Compound; Space group; System; observed; Theory; Remark; Result
Ga2PAs; P3m1, #156; -; -; PBE; -; "elastic constant C33 154.7 GPa; elastic constant C44 36.70 GPa; Poisson's ratio (Hill average) 0.230; Vickers hardness (empirical estimate) 6.769 GPa; longitudinal speed of sound in a polycrystal 5.286 km/s; transverse speed of sound in a polycrystal 3.128 km/s"
molybdenum tungsten oxide MoWO6; P4mm, #99; -; -; PBEsol; -; volume 14 Å³ per atom
SiO2; P213; -1.2% uniaxial strain along [110]; -; PET-OMat-S+D3(BJ) (machine-learned potential); -; "energy relative to the unstrained cell 0.451 meV/atom; uniaxial stress, positive in tension -0.896 GPa"
hafnium titanium zirconium oxide HfTiZr2O8; I-42m, #121; -; -; WC; -; calculated band gap 3.5 eV
Cs4SnS4; P-43m; +0.75% uniaxial strain along [110]; -; HSE06@PBE; -; calculated smallest direct gap 3.193 eV
SiGe; P3m1, #156; -; Si0.5Ge0.5 (alloy, amorphous): optical gap 1.45 eV (film, hydrogenated a-Si,Ge:H, about 50 at.% Ge, glow discharge, Tauc plot); WC; -; calculated band gap 0.2 eV
Ti4Co7Ge3Si3; R3m, #160; -3% (0001) biaxial strain; -; rSCAN; doubtful: the average over energy may be far from the value at the Fermi level itself, and can even change the other way; density of states within about 0.4 eV of the Fermi level 0.701 states/eV per atom
KNaBiNbO6; Pmmm, #47; -; -; PBE; doubtful; density of states within about 0.2 eV of the Fermi level 0.098 states/eV per atom
La2In2N3F3; Pm, #6; -; -; PBEsol; -; hole mass (harmonic mean over directions) 2.604 m_e
CoCuNi; P3m1; -; -; optB88-vdW; -; "density of states within about 0.2 eV of the Fermi level 1.045 states/eV per atom; mean Fermi velocity 3.042 10⁵ m/s; spin polarisation near the Fermi level -67.00 %; largest spin moment on one atom 1.531 μB"
HfCoNiSi2; I-4m2; -; -; r2SCAN; -; magnetic moment 0.2 μB per atom
NbMoCN; R3m, #160; -; -; PET-MAD-S 1.6 (machine-learned potential); -; formation energy -0.6 eV per atom
hexagonal cadmium(II) sulfide; -; sheared by +2.25% between the [11-20] and [0001] axes; unstrained CdS (P63mc): hole mass 0.8 m_e (300 K); r2SCAN; -; "hole mass (harmonic mean over directions) 0.411 m_e; energy relative to the unstrained cell 0.590 meV/atom; shear stress 0.330 GPa"
R-niobia; -; -; -; r2SCAN; doubtful: it includes the strain energy of another functional's geometry; energy relative to the C2/c structure 5.08 meV/atom
VAlO3; R32; -; -; SCAN; doubtful: the average over energy may be far from the value at the Fermi level itself, and can even change the other way; density of states within about 0.2 eV of the Fermi level 0.521 states/eV per atom
AsF5; I4/m; -1.6% biaxial strain in the (001) plane; unstrained AsF5 (P63/mmc): volume 15.42 Å³/atom (diffraction); SevenNet-0+D3(BJ) (machine-learned potential); -; volume 13 Å³ per atom
lead mercury zinc sulfide PbHg3Zn2S6; P3m1, #156; -; -; PBEsol; doubtful: it includes the strain energy of another functional's geometry; formation energy -0.4 eV per atom
SnBiSbS4; R3m, #160; -; -; LDA; -; formation energy -0.4 eV per atom
potassium mercury phosphide K4HgP2; R-3m, #166; -; -; SCAN; doubtful: it includes the strain energy of another functional's geometry; formation energy -0.5 eV per atom
NiAs-type PtSb; P6_3/mmc, #194; -; volume 20.20 Å³/atom (diffraction); r2SCAN; -; volume 21 Å³ per atom
GeSi3O8; P2/m, #10; uniaxial [100] strain of -0.8%; -; rigid-ion Morse (force field); -; volume 9 Å³ per atom
thallium gold tin fluoride TlAuSnF6; P3m1, #156; -; -; PBEsol; -; formation energy -1.8 eV per atom
intermetallic Co3PdFe3; R3, #146; -; -; PET-OMat-S (machine-learned potential); -; volume 12 Å³ per atom
CuAu-ordered Ga2SbAs; -; -1.6% (110) biaxial strain; unstrained GaAs0.5Sb0.5 (alloy, F-43m): band gap 0.81 eV; LDA; -; calculated band gap 0.0 eV
HfGe3O8; I4/mmm; -; -; HSEsol; -; calculated smallest direct gap 0.992 eV
TiSi2O6; C222, #21; +1.2% (100) biaxial strain; -; rigid-ion Morse (force field); -; volume 16 Å³ per atom
Al2PBr; R3m, #160; -; -; r2SCAN; doubtful: it includes the strain energy of another functional's geometry; formation energy -0.3 eV per atom
tin zinc oxide Sn2ZnO3; C2/m, #12; -; -; PBEsol; -; hole mass (harmonic mean over directions) 0.742 m_e
Ni4GeSi3; Pm; -; -; PBE; -; volume 13 Å³ per atom
Pd4SiGe3; I4mm, #107; uniaxial [100] strain of -2.4%; -; r2SCAN; -; volume 15 Å³ per atom
TiRh; P4/mmm; -; -; PBE; -; "density of states within about 0.2 eV of the Fermi level 1.265 states/eV per atom; mean Fermi velocity 3.476 10⁵ m/s"
lead tungsten molybdenum oxide Pb2WMoO8; I-4, #82; -1.5% (100) biaxial strain; unstrained PbMo0.5W0.5O4 (alloy, tungstenian wulfenite (chillagite), I41/a): density 7.5 g/cm³ (single crystal, natural mineral, specific gravity, W:Mo about 1:1); PBE; -; "lattice constant c 12.08 Å; density 7.382 g/cm³; mean distance to the nearest neighbour 1.931 Å; shortest distance from W to its first shell of neighbours 1.806 Å; longest distance from W to its first shell of neighbours 1.808 Å; strain normal to the (100) plane 1.725 %"